DFT results

PET-OMat-S (machine-learned potential) gives Fe3In [Pm-3n] a cell volume per atom of 14 Å3/atom.
HSE06+D3 predicts that α-KrF$_{2}$ (at 4 gigapascals) has a theoretical minimum direct energy gap of 5.355 eV.
MACE-MPA-0+D3(BJ) (machine-learned potential) gives SrCu$_{2}$GeSe$_{4}$ [P3$_{2}$21] a G$_{VRH}$ of 21.13 GPa, a VRH Young's modulus of 55.58 GPa, a C$_{11}$ of 76.39 GPa, a C$_{12}$ of 32.88 GPa, a C$_{13}$ of 37.36 GPa and a C$_{33}$ of 84.57 GPa.
GW (G0W0@HSE06) gives Pb2CdS2Se [Imm2] (+0.75% shear strain between [001] and [100]) a theoretical minimum direct energy gap of 1.798 eV.
r2SCAN predicts that Sr$_{7}$In$_{3}$O$_{2}$ [Cmmm] (+1% [100] uniaxial strain) has a lattice parameter a of 5.181 Å, a b of 25.40 Å, a lattice constant c of 5.252 Å, a mass per unit volume of 4.756 g cm⁻³, an average nearest-neighbor distance of 2.788 Å and a d$_{min}$(In–first shell) of 3.368 Å.
r2SCAN predicts that ZrTaSi [I4/mmm] has an average DOS within approximately ±0.2 eV of the Fermi level of 0.457 states/eV per atom.
HSE06 predicts that Ga$_{6}$PAs$_{5}$ [R3] has a theoretical VBM–CBM gap of 1.6 eV.
SOGGA predicts that WGaBr6 [F-43m] has a theoretical VBM–CBM gap of 0.0 eV.
GFN1-xTB (tight binding) predicts that Pb$_{3}$MgSe$_{4}$ [R-3m] has a bulk elastic modulus of 81 GPa.
HSE06 gives Fr2ZnCdAs2 [P-6m2] (+0.5% biaxial strain in the (0001) plane) a cell volume per atom of 35 Å3/atom.
r2SCAN predicts that PdAu$_{3}$Ga$_{6}$ [P3m1] (at 16 gigapascals) has a cell volume per atom of 16 Å3/atom.
MACE-MPA-0 (machine-learned potential) predicts that PdPt2CoGe2 [P-6m2] has a cell volume per atom of 14 Å3/atom.
mBEEF gives MgBeSi$_{2}$As$_{4}$ [I-4] (-3% biaxial strain parallel to (001), zero out-of-plane strain) a directionally averaged hole effective mass (harmonic mean) of 0.301 m_0, a strain energy per atom of 21.64 meV per atom and an average of the two in-plane principal stresses (tension taken as positive) of -5.798 GPa.
OFR2 predicts that MnS$_{6}$F$_{2}$ [C2/m] has a theoretical VBM–CBM gap of 1.2 eV.
HSE06+D3(BJ) predicts that C5H11NO2 [P21/c] (at 6 GPa) has a cell volume per atom of 7 Å3/atom. Measurements on C5H11NO2 (P21/c) at ambient pressure find a volume of 8.79 Å³/atom (100 K, diffraction).
PBEsol predicts that NaCdI$_{3}$ [R-3] (biaxially strained by +1% in the (0001) plane) has a strain energy per atom of 0.551 meV per atom and an average of the two in-plane principal stresses (tension taken as positive) of 0.304 GPa.
BLYP+D3 gives LuAgS$_{2}$ [I4$_{1}$md] (at 3 gigapascals) (remark: doubtful) a cell volume per atom of 20 Å3/atom.
r2SCAN predicts that Pd$_{5}$Ag$_{2}$As [I4/mmm] (-2.25% biaxial strain parallel to (110), zero out-of-plane strain) has an average nearest-neighbor distance of 2.664 Å, a d$_{min}$(As–first shell) of 2.629 Å and a maximum distance from As to its first-shell neighbors of 2.977 Å.
vdW-DF-cx predicts that La$_{2}$CuSi$_{2}$ [C2/m] has an average DOS within approximately ±0.2 eV of the Fermi level of 0.610 states/eV per atom.
PBEsol gives triclinic CaGe$_{2}$O$_{5}$ a directionally averaged hole effective mass (harmonic mean) of 2.711 m_0 and a median energy of optical transitions of 9.466 eV.
OFR2 gives Ni$_{3}$Pd [I4/mmm] (in the ferromagnetic phase) (remark: doubtful: it includes the strain energy of another functional's geometry) a ΔH$_{f}$ of 0.0 eV atom⁻¹.
r2SCAN predicts that CrAg$_{2}$ [Cmcm] (remark: not the ground state) has a net spin moment of 1.5 μB per atom.
GW (G0W0@r2SCAN) predicts that alpha-GeSe [Pnma] (-1.5% [010] uniaxial strain) has a theoretical VBM–CBM gap of 1.2 eV. Experimentally, unstrained GeSe (Pnma) has a band gap of 1.13 eV (single crystal, room-temperature absorption).
MEAM (force field) predicts that FeCoNi6 [Cmcm] (-0.5% biaxial strain in the (010) plane) has a cell volume per atom of 11 Å3/atom.
HSE06+D3 predicts that TeF6 [Im-3m] (at 6 GPa) has a theoretical minimum direct energy gap of 7.399 eV, a C$_{11}$ of 145.8 GPa, a C$_{12}$ of 11.54 GPa and a C$_{44}$ of -6.81 GPa.
r2SCAN+rVV10 gives Pb$_{2}$SnS$_{3}$ [Amm2] (-1.5% uniaxial deformation along [001], cell otherwise fixed) a directionally averaged hole effective mass (harmonic mean) of 0.225 m_0, a strain energy per atom of 1.207 meV per atom and an applied uniaxial stress (σ > 0 for tension) of -0.986 GPa.
HSE06+D3 predicts that AlAsSe [P21/m] has a mass per unit volume of 3.722 g cm⁻³, an average nearest-neighbor distance of 2.424 Å, a lattice parameter a of 6.491 Å, a b of 3.701 Å, a lattice constant c of 7.102 Å and a β (conventional cell) of 108.9 °.
vdW-DF-cx gives V$_{3}$B$_{2}$ [P4/mbm] (biaxially strained by -0.8% in the (001) plane) an average DOS within approximately ±0.2 eV of the Fermi level of 0.354 states/eV per atom.
MACE-MPA-0 (machine-learned potential) predicts that SbBi$_{3}$ [Im-3m] has a minimum optical phonon frequency ω$_{min}$ at the Γ point (imaginary modes negative) of -62.97 1/cm.
HSE06 gives Sc2Ga4AlInO12 [C2] (+2% uniaxial strain along [100]) a theoretical minimum direct energy gap of 4.613 eV.
PBEsol predicts that FeNiTi$_{2}$O$_{6}$ [R3] has a theoretical VBM–CBM gap of 0.0 eV.
PBEsol gives K$_{2}$CdCl$_{4}$ [C2/m] a CBM effective mass of 0.42 m_0.